First-principles data

Within r2SCAN, LiB$_{3}$O$_{5}$ (space group P2$_{1}$) is found to have a shear modulus of elasticity of 118 GPa and a Young's modulus (Y) of 287 GPa.

BaCuScTe3 (space group Cmcm) (temperature: 600, bands: hse06, carriers: holes, doping: 19) was studied in AMSET without the carriers' screening of phonons (r2SCAN's bands fitted to HSE06's, with spin-orbit coupling), where its AMSET hole drift mobility at T = 600 K equals 28 cm²/Vs, its second-best-axis μ$_{p}$ at 600 K computed with AMSET equals 31 cm²/Vs, its polar optical phonon (POP) fraction of intrinsic hole scattering at 600 K equals 99 %, its polar optical phonon scattering rate of holes in the pure crystal at 600 K equals 164.5 per ps, its μ$_{h}$ (p = 10¹⁹ cm⁻³, 600 K, AMSET) equals 25 cm²/Vs and its AMSET-predicted p-type electrical conductivity at a carrier density of 10¹⁹ cm⁻³ and T = 600 K equals 40 S/cm.

Within HSE06, Cs$_{2}$TiSnW$_{2}$O$_{8}$(AsO$_{4}$)$_{2}$ (space group P1) (temperature: 300) is found to have an isotropic average of κ$_{l}$ at room temperature in the absence of isotopic disorder (HSE06 Boltzmann transport calculation) of 0.68 W m⁻¹ K⁻¹, a τ$_{4ph}$⁻¹/τ$_{tot}$⁻¹ for heat-carrying phonons at room temperature (HSE06, Boltzmann equation) of 33.2 %, a Λ$_{50}$ at room temperature (phonon BTE, HSE06) of 3.4 nm, an a-axis lattice thermal conductivity at room temperature (BTE, HSE06) of 0.87 W m⁻¹ K⁻¹ and a HSE06 κ$_{ph}$(300 K) along the crystallographic c axis from the Peierls–Boltzmann equation of 0.29 W m⁻¹ K⁻¹.

Ba$_{2}$FeWO$_{6}$ (space group I4/mmm) was studied in r2SCAN+U, where its largest atomic magnetic moment equals 3.45 μ_B, its magnetization equals 0.00 T and its energy advantage of parallel spin alignment over the best alternative arrangement equals -9 meV per magnetic atom. Measurements on Ba2FeWO6 (I4/m) find an ordered moment of 3.49 μB (for Fe, 10 K, neutron powder diffraction).

Within r2SCAN+rVV10, La$_{2}$PbSe (space group P4/mmm) is found to have a mass density of 7.22 g/cm^3, an energy above the lowest-energy combination of other phases of 14 meV atom⁻¹, an E$_{coh}$ of 5.09 eV atom⁻¹ and a total density of states (TDOS) at E$_{F}$ of 0.21 per eV per atom.

Within r2SCAN, KTi2SbO6 (space group Pma2) is found to have a mass density of 4.47 g/cm^3, an energy above the lowest-energy combination of other phases of 58 meV atom⁻¹ and an E$_{coh}$ of 5.62 eV atom⁻¹.

the (211) La$_{2}$ZrSe$_{5}$ surface (space group Pnma) was studied in r2SCAN+rVV10, where its specific surface energy equals 0.8 J/m2.

CdGa$_{2}$SnSb$_{4}$ (space group I$\bar{4}$) was studied in r2SCAN+rVV10, where its bulk modulus B equals 50 GPa.

the (101) BiIn$_{3}$Te$_{4}$ surface (space group I4/mmm) was studied in r2SCAN+rVV10, where its work function Φ equals 4.4 eV.

Sc2VMoC4 (space group P-6m2) was studied in r2SCAN, where its calculated electronic band gap equals 0.0 eV.

Within MPB, on r2SCAN+rVV10 with the gap of HSE06, MgCd$_{3}$Ge$_{2}$Te$_{3}$Se$_{3}$ (space group R3m) is found to have a minimum pitch between two waveguides at 1550 nm of 893 nm.

Ag$_{3}$Sn$_{2}$Si$_{3}$P$_{6}$ (space group I$\bar{4}$3m) (temperature: 900, bands: hse06, carriers: holes, doping: 19) was studied in strained cells' stresses (r2SCAN), where its longitudinal modulus M passed to AMSET equals 128 GPa.

Nb$_{3}$VO$_{5}$ (space group P2$_{1}$/m) was studied in r2SCAN+U, where its heat of formation equals -2.3 eV atom⁻¹.

Fe$_{5}$B$_{2}$N$_{2}$F$_{10}$ (space group P2$_{1}$) was studied in r2SCAN+U, where its mass density equals 3.86 g/cm^3 and its energy above the lowest-energy combination of other phases equals 56 meV atom⁻¹.

LiCuO$_{2}$ (space group Pmmm) was studied in r2SCAN+U, where its magnetic moment equals 0.0 μ_B/atom.

CaTa$_{2}$O$_{6}$ (space group P4$_{2}$/mnm) was studied in r2SCAN, where its bulk modulus B equals 189 GPa.

K$_{3}$Na$_{3}$MgMn$_{12}$Ga$_{4}$As$_{12}$Te$_{4}$ (space group P$\bar{3}$m1) was studied in r2SCAN, where its heat of formation equals -0.6 eV atom⁻¹.

Within r2SCAN+DMFT at 600 K with a fixed double counting, paramagnetic, with an assumed rate for phonons, LaFeC (space group P42/mmc) (double counting: fixed, bands: r2scan, kelvin: 600) is found to have an electrical resistivity at 600 K from dynamical mean-field theory of 228 uOhm cm and a paramagnetic-state thermoelectric power at 600 K from dynamical mean-field theory of -2 μV K⁻¹.

Within HSE06, GeSiSe$_{4}$ (space group I$\bar{4}$) is found to have a magnetic moment of 0.0 μ_B/atom.

tetragonal TlInSe2 (space group I4/mcm) was studied in r2SCAN+rVV10, where its shear modulus of elasticity equals 16 GPa and its Young's modulus (Y) equals 42 GPa.

MgBeSi$_{2}$As$_{4}$ (space group I$\bar{4}$) was studied in r2SCAN, where its shear modulus of elasticity equals 44 GPa and its Young's modulus (Y) equals 109 GPa.

Within r2SCAN, ReMo5TbSe2S6 (space group P1, triclinic) is found to have a heat of formation of -1.0 eV atom⁻¹.

Within r2SCAN, CrTiTaO$_{6}$ (space group P4$_{2}$nm) (gap: HSE06, wavelength: 193, thickness: 500) is found to have a calculated Kane energy at the minimum direct band gap of 0.00 eV.

Dy$_{3}$Cu$_{3}$Sb$_{4}$ (space group I$\bar{4}$3d) was studied in r2SCAN, where its fraction of the positive contribution to thermal expansion canceled by modes with negative Grüneisen parameters at room temperature (r2SCAN) equals 0.00 % and its direction-averaged CLTE at room temperature (full QHA with r2SCAN) equals 15.1 10⁻⁶/K.

Y$_{2}$AgSi$_{3}$ (space group P$\bar{6}$m2) was studied in r2SCAN, where its mean atomic volume equals 20 Å³/atom.

SiSF$_{8}$ (space group R3) was studied in r2SCAN+rVV10, where its mass density equals 2.49 g/cm^3, its energy above the lowest-energy combination of other phases equals 66 meV atom⁻¹ and its E$_{coh}$ equals 4.01 eV atom⁻¹.

Within r2SCAN, the (331) surface of half-Heusler ZrCoSb (space group F-43m) (no spin) (remark: may be polar) is found to have a specific surface energy of 2.0 J/m2.

Au3Sn (space group Pmmn) was studied in r2SCAN+rVV10, where its transport spin polarization (negative if minority spins dominate) equals 0.00 %, its v$_{F}$ (rms) equals 10.67 10⁵ m/s, its minimum plasma frequency over all directions equals 5.98 eV, its resistivity–mean free path product equals 13.6 10⁻¹⁶ Ω m², its ρ$_{0λ}$ along the optimal transport axis equals 12.1 10⁻¹⁶ Ω m² and its ρλ along the worst axis equals 15.9 10⁻¹⁶ Ω m².

Pb4Sn2Ta2O13 (space group C2221) was studied in r2SCAN, where its magnetic moment equals 0.0 μ_B/atom.

Within HSE06, B3 MgSe is found to have a calculated electronic band gap of 3.7 eV. As measured, it has a band gap of 4.0 eV (zincblende).

Within PBEsol, LiPdH3 (space group Pm-3m) is found to have a heat of formation of -0.3 eV atom⁻¹.

Within r2SCAN+DMFT at 600 K with a fixed double counting, paramagnetic, with an assumed rate for phonons, Co7ZnB4 (space group Amm2) (remark: with mostly assumed scattering) is found to have an electrical resistivity at 600 K from dynamical mean-field theory of 83 uOhm cm.